First-principles data

Formula	Symmetry	Case	measured	Method	Remark	Result
white tin (Sn)	-	-1% biaxial strain in the (001) plane	-	revTPSS	-	density of states N(E) averaged over approximately EF ± 0.2 eV 0.451 states/eV per atom; average Fermi velocity 13.16 10⁵ m/s
Zr3HfO8	P-4m2	-	-	PBEsol	-	average volume per atom 11.0 A^3/atom
SiPdGe	P4/nmm, No. 129	-	-	MACE-MPA-0 (machine-learned potential)	without LO-TO splitting	maximum zone-center phonon frequency (no LO-TO splitting) 359 cm-1
ordered AlP0.5As0.5	R3m, No. 160	-	-	GFN1-xTB (tight binding)	-	GH 33.59 GPa; Hill Young's modulus EH 86.64 GPa; elastic constant C11 122.1 GPa; elastic constant C12 47.34 GPa; elastic constant C13 38.04 GPa; elastic constant C33 127.5 GPa
RuCoSn2	P6/mmm, No. 191	-	-	r2SCAN	-	magnetization M 0.51 Bohr magnetons per atom
hcp Ru	P63/mmc	at 12 GPa	Ru (P63/mmc) at ambient pressure: volume 13.57 Å³/atom (diffraction)	PET-OMAD-S (machine-learned potential)	-	average volume per atom 12.9 A^3/atom
YCuTe2	P3m1, No. 156	+2.4% biaxial strain in the (10-10) plane, other dimensions held	unstrained YCuTe2 (low-temperature trigonal, P-3m1): band gap 0.6 eV (ceramic)	LDA	-	theoretical energy band gap 0.42 eV
Ag3In	Cm, No. 8	-	-	PBEsol	-	unit-cell parameter a 15.35 Å; b-axis lattice constant 2.944 Å; unit-cell parameter c 10.84 Å; mass density 10.06 g/cm^3; mean nearest-neighbour distance 2.847 Å; cell angle beta (conventional cell) 117.5 °
ordered Cd0.5Zn0.5Se	P3m1, No. 156	-	-	PBE+D3	-	energy per atom referenced to the Pmc21 structure 17.36 meV/atom
ordered Hg0.5Zn0.5S0.625Se0.375	Cm, No. 8	+3% uniaxial strain along [100]	-	Stillinger-Weber (force field)	-	average volume per atom 23.8 A^3/atom
cuprite (Cu2O)	-	-	band gap 2.0 eV (cuprite)	HSE06	-	theoretical energy band gap 2.09 eV
Hf3Ge3N8	R3, No. 146	-	-	PET-OMat-S (machine-learned potential)	-	lowest Γ-point phonon frequency excluding acoustic modes (imaginary reported as negative) 66.26 cm-1
Ti4HfCN4	R3m, No. 160	-2% uniaxial strain along [11-20]	-	PET-MAD-S 1.6 (machine-learned potential)	-	E(ε) − E(0) 4.969 meV/atom; σ_uniaxial (tensile > 0) -7.884 GPa
Si3Sb4	I-43d, No. 220	-	-	PBE	-	GH 6.58 GPa; Hill Young's modulus EH 18.07 GPa; elastic constant C11 28.06 GPa; elastic constant C12 21.52 GPa; elastic constant C44 10.47 GPa
RePd9	P-6m2, No. 187	on the lattice of ReRu9	-	LDA	-	mean nearest-neighbour distance 2.615 Å; mean Pd-site bond distance (CN = 12) 2.656 Å
YGaN2	P-4m2, No. 115	-	-	SevenNet-0 (machine-learned potential)	without LO-TO splitting	maximum zone-center phonon frequency (no LO-TO splitting) 510 cm-1
Ag	-	-	shear modulus 30 GPa (polycrystal, annealed, commercial purity), Young's modulus 78 GPa, C11 124 GPa (A1, single crystal, 298 K, adiabatic), C12 92 GPa (cubic, single crystal, 298 K, adiabatic)	PBEsol	-	density of states N(E) averaged over approximately EF ± 0.2 eV 0.263 states/eV per atom; average Fermi velocity 14.17 10⁵ m/s; GH 34.71 GPa; Hill Young's modulus EH 94.97 GPa; elastic constant C11 144.5 GPa; elastic constant C12 107.7 GPa
ordered Al0.5Ga0.5P	R3m, No. 160	-	-	PET-OMat-S (machine-learned potential)	-	incompressibility 78 GPa
monoclinic HfO2	P21/c	+1.5% biaxial strain in the (001) plane	HfO2 (P21/c): a = 5.116, b = 5.172, c = 5.295 Å (on the paper's own axes); unstrained HfO2 (monoclinic, baddeleyite type, P21/c): density 10.108 g/cm³ (298 K, X-ray density)	PBE	-	unit-cell parameter a 5.218 Å; b-axis lattice constant 5.268 Å; unit-cell parameter c 5.268 Å; mass density 9.816 g/cm^3; mean nearest-neighbour distance 2.103 Å; shortest Hf–neighbor distance in the first coordination shell 2.070 Å
NaBiO2	R-3m	-	NaBiO2 (C2/c): volume 15.60 Å³/atom (diffraction)	MACE-MPA-0 (machine-learned potential)	-	average volume per atom 19.4 A^3/atom
Zn2SeTe	Cm	-	-	PET-OMat-S (machine-learned potential)	-	average volume per atom 26.6 A^3/atom
ordered In0.5GaAl0.5O3	R3, No. 146	-	-	MACE-MPA-0 (machine-learned potential)	-	incompressibility 186 GPa
GaN	P6_3/mmc, No. 194	at 4.5 GPa	GaN (wurtzite, P63mc) at ambient pressure: band gap 3.4 eV (at Γ)	GLLB-SC	-	theoretical energy band gap 2.66 eV
ordered YAl2.5Ga0.5N4	P4/mmm, No. 123	on the lattice of Y2Sc5GaN8	-	PBEsol	-	average electron effective mass 0.12 m₀
Ti2VPt	Fm-3m	-	-	PBEsol	-	elastic constant C12 129.8 GPa; elastic constant C44 64.05 GPa; maximum local spin moment 0.789 μB; ν (Hill average) 0.330; speed of sound (longitudinal, polycrystalline) 5.351 km/s; polycrystalline transverse sound velocity 2.694 km/s
WNbCN	R3m, No. 160	-	-	LDA	-	density of states N(E) averaged over approximately EF ± 0.2 eV 0.367 states/eV per atom; average Fermi velocity 5.979 10⁵ m/s
RbBiO2	C2/c, No. 15	-	-	r2SCAN	-	average volume per atom 21.4 A^3/atom
L10 NiPt	P4/mmm	-	Ni0.5Pt0.5 (alloy, Fm-3m): ordered moment 0.28 μB (for Ni, magnetic diffuse neutron scattering)	PBE	-	density of states N(E) averaged over approximately EF ± 0.2 eV 1.473 states/eV per atom; average Fermi velocity 3.271 10⁵ m/s; spin polarization near the Fermi level -52.83 %; maximum local spin moment 0.711 μB
BaLaZr2O6	Fm-3m	-	-	SevenNet-0 (machine-learned potential)	-	GH 60.45 GPa; Hill Young's modulus EH 159.4 GPa; elastic constant C11 274.5 GPa; elastic constant C12 82.25 GPa; elastic constant C44 43.92 GPa; ν (Hill average) 0.318
Li3Al2Bi2	C2/m, No. 12	-	-	PBEsol	-	mass density 5.112 g/cm^3; mean nearest-neighbour distance 2.813 Å; unit-cell parameter a 16.57 Å; b-axis lattice constant 4.528 Å; unit-cell parameter c 4.383 Å; cell angle beta (conventional cell) 103.2 °
ordered Sn0.5Ge0.5Sb2Se2Te2	-	free-standing 2D crystal	-	HSE06@PBE	doubtful: the step to a band edge, which was taken from another method's bands, may not hold here	theoretical energy band gap 0.28 eV
perovskite BaZrS3	Pnma, No. 62	-3% biaxial strain in the (010) plane	-	PBE	-	average electron effective mass 0.27 m₀